First-principles data

| compound | symmetry | case | measured | theory | remark | result |
|---|---|---|---|---|---|---|
| tetragonal Ca1 Nb2 O6 | #136 | (001)-plane biaxial strain: -2.4% | unstrained Ca1 Nb2 O6 (Pbcn): volume = 12.41 Å³/atom (diffraction) | PBEsol | - | V/N 12.1 Å^3/atom |
| Ge2 S5 Sb1 Sc1 | - | isolated sheet | - | AM05 | doubtful | VBM depth below vacuum 5.25 eV |
| cubic Cd1 Li1 Pd2 | #225 | - | - | PBEsol | - | V/N 15.1 Å^3/atom |
| tetragonal Ge1 S2 | #137 | (001)-plane biaxial strain: -4.5% | unstrained Ge1 S2 (I-42d): volume = 22.88 Å³/atom (diffraction) | LDA | - | V/N 19.9 Å^3/atom |
| trigonal Cu3 Li1 Sn2 | #164 | - | - | WC | - | DOS within ~0.4 eV of EF 0.376 states/eV per atom |
| SnZnO2 | P4mm | - | - | PBE+D3(BJ) | - | V/N 16.7 Å^3/atom |
| tetragonal Au2 La1 Si2 | #139 | - | volume = 19.15 Å³/atom (diffraction) | PBEsol | - | V/N 19.0 Å^3/atom |
| cubic O2 W1 | #205 | - | - | r²SCAN | - | B0 324 GPa |
| orthorhombic Nb2 O5 | #59 | - | - | PBE | doubtful: it includes the strain energy of another functional's geometry | total-energy difference E − E_Cmmm -25.98 meV per atom |
| monoclinic Co4 Fe1 | #12 | +1% strain applied along the [100] axis | - | MEAM (force field) | - | strain energy per atom 0.999 meV per atom; uniaxial stress (+ tensile, − compressive) 2.800 GPa |
| cubic Al1 F4 Li1 | #215 | - | - | PBEsol | - | Voigt-Reuss-Hill Poisson ratio ν_VRH 0.352 |
| tetragonal Cu1 Se8 Tl5 | #111 | - | - | PET-MAD-S 1.6 (machine-learned potential) | - | V/N 29.4 Å^3/atom |
| monoclinic B7 C1 Cr1 V1 | #6 | (001)-plane biaxial strain: +0.75% | - | WC | - | V/N 7.4 Å^3/atom |
| rhombohedral Ga1 Lu1 O3 | #148 | - | - | HSEsol | - | calculated minimum vertical band gap 5.765 eV |
| rhombohedral B4 Ga1 N5 | #160 | - | - | PBEsol | - | CBM effective mass 0.48 m_0 |
| Si2GeO6 | C222 | +2% biaxial strain in the (100) plane, other dimensions held | - | PBEsol | doubtful | reciprocal of the direction-averaged inverse hole effective mass 2.883 m_0 |